Within r²SCAN+rVV10, a Si substitutional (site 1 of 2) in carbon (space group No. 166) (1 in 64) (remark: doubtful) is found to have a calculated energy separation between the highest filled and lowest empty states of 0.050 eV. Within HSE06 hybrid DFT, a (100) slab of Cs2NiPo2 (space group No. 71) (7.9 Å film) is found to have a calculated minimum direct band gap of 0.876 eV. Within DFT (PBEsol), a W substitutional on Nb in CCuNb2 (space group No. 194) (1 in 16) is found to have a mean density of states in a window of roughly ±0.4 eV centred on E_F of 0.645 states/eV per atom. Hf substituting for Zr in MgZr3N (space group Pm-3m) (1 in 24) was studied in vdW-DF2, where its mean density of states in a window of roughly ±0.4 eV centred on E_F equals 0.580 states/eV per atom. strontium pyrotantalate (space group No. 12) was studied in r2SCAN meta-GGA, where its E_form equals -3.22 eV per atom. Within HSE06 hybrid DFT, CuGe2Sc2 (space group No. 12) (remark: doubtful: it includes the strain energy of another functional's geometry) is found to have an E_form of -0.75 eV per atom. Within DFT (PBEsol), F8SiZn2 (space group No. 12) is found to have a softest optical mode frequency at q = 0 (negative if unstable) of 73.58 cm^-1. Si substituting for Al (site 3 of 4) in ScHf3Al8 (space group P3m1) (1 in 24) was studied in r2SCAN meta-GGA, where its cell parameter a equals 5.231 Å, its lattice parameter c equals 8.686 Å, its average nearest-neighbor distance at the 6-coordinate dopant site equals 2.627 Å and its atomic volume change ΔΩ/Ω_0 equals -0.699 %. Within r2SCAN meta-GGA, Bi8Rh3Y4 (space group No. 115) is found to have a cell parameter a of 4.574 Å and a lattice parameter c of 18.82 Å. Ag4Al2La (space group No. 139) was studied in DFT (PBEsol) (remark: without LO-TO splitting), where its ω_max(Γ) equals 355 cm^-1. The (110) surface of ScPt2Si (space group Cmcm) (10.3 Å film) was studied in mBEEF, where its E_vac − E_F equals 5.13 eV. BaSe2Zn (space group No. 84) was studied in DFT (PBEsol), where its incompressibility equals 26 GPa. Experiment gives SnBr2 (Pnma) a band gap of 3.4 eV (powder, 300 K, diffuse reflectance). Within HSE06 hybrid DFT, tin(II) bromide (space group No. 62) is found to have a calculated largest spacing between adjacent energy levels near the Fermi level of 3.144 eV and a calculated energy separation between the highest filled and lowest empty states of 3.144 eV. AgCl5Na4 (space group No. 166) was studied in DFT (PBEsol), where its cell parameter a equals 3.957 Å, its lattice parameter c equals 47.69 Å, its ρ equals 2.905 g/cm^3, its mean NN distance equals 2.777 Å and its smallest interatomic separation equals 2.730 Å. A (100) slab of LuPb2 (space group No. 139) (9.6 Å film) was studied in r²SCAN+SOC, where its surface formation energy equals 0.70 J m-2. Within r2SCAN meta-GGA, neutral N in an interstitial position in Au12CuIn3 (space group No. 38) (32-atom cell) is found to have a mean density of states in a window of roughly ±0.4 eV centred on E_F of 0.292 states/eV per atom. A (101) slab of BaNiSi (space group No. 129) (11.1 Å film) was studied in DFT (PBEsol), where its calculated band-gap energy equals 0.00 eV. Within r2SCAN meta-GGA, CuHf2LaN4 (space group No. 63) is found to have a θ_D from elastic constants of 489.0 K. In substituting for Ti in ZrTiSe4 (space group P2/m) (1 in 4) was studied in HSE06+D3(BJ) (remark: doubtful: it includes the strain energy of another functional's geometry), where its energy of substitution equals 3.15 eV. Ba5F2N4Ta (space group No. 38) was studied in HISS, where its mean density of states in a window of roughly ±0.4 eV centred on E_F equals 0.167 states/eV per atom. A (010) slab of S6Sc5Y (space group No. 12) (16.5 Å film) was studied in AM05, where its mean density of states in a window of roughly ±0.2 eV centred on E_F equals 0.458 states/eV per atom. Within MVS, a neutral S vacancy (site 9 of 9) in a sheet of HfS9SeSn4 (30-atom cell) is found to have a VBM depth below vacuum of 5.82 eV. Ag2GaInSr (space group No. 44) was studied in HSE06 hybrid DFT, where its calculated band-gap energy equals 0.00 eV. Within SevenNet-l3i5 (machine-learned potential), a Ge substitutional on Ti in Au2Ti (space group No. 139) (1 in 9) is found to have an energy of substitution of 1.61 eV. The (10-10) surface of Zr3PtNi2Zn3 (space group P-62m) (18.0 Å film) was studied in DFT-LDA, where its mean density of states in a window of roughly ±0.2 eV centred on E_F equals 0.802 states/eV per atom. Within RS-DDH+SOC, a K substitutional on Bi (site 2 of 2) in triclinic bismuth tantalate (1 in 4) is found to have a calculated energy separation between the highest filled and lowest empty states of 1.873 eV. Within PBEsol+DMFT, a (10-11) slab of Mn6Nb7 (space group No. 166) (4.2 Å film) is found to have a largest long-lived d-shell local moment in the paramagnetic state of 3.405 μB and a maximum instantaneous local moment of a d shell of 3.592 μB. Within r2SCAN meta-GGA, a neutral Y vacancy (next to 2 Al and 2 Se) in AlSe2Y4 (space group No. 11) (28-atom cell) is found to have an average displacement of first-nearest-neighbor atoms away from the defect site of -0.160 Å and a greatest distance moved by any host atom of 0.234 Å. Within r²SCAN+rVV10, a (10-10) slab of Al3CuNb2 (space group No. 194) (8.8 Å film) is found to have a mean density of states in a window of roughly ±0.2 eV centred on E_F of 0.564 states/eV per atom. Hf2Ir3Mg (space group No. 123) was studied in r2SCAN meta-GGA, where its E_form equals -0.88 eV per atom. CaGa2In2 (space group No. 139) was studied in r2SCAN meta-GGA, where its mean density of states in a window of roughly ±0.2 eV centred on E_F equals 0.245 states/eV per atom. Within DFT (PBEsol), RuSiY (space group No. 62) is found to have a mean density of states in a window of roughly ±0.4 eV centred on E_F of 0.675 states/eV per atom.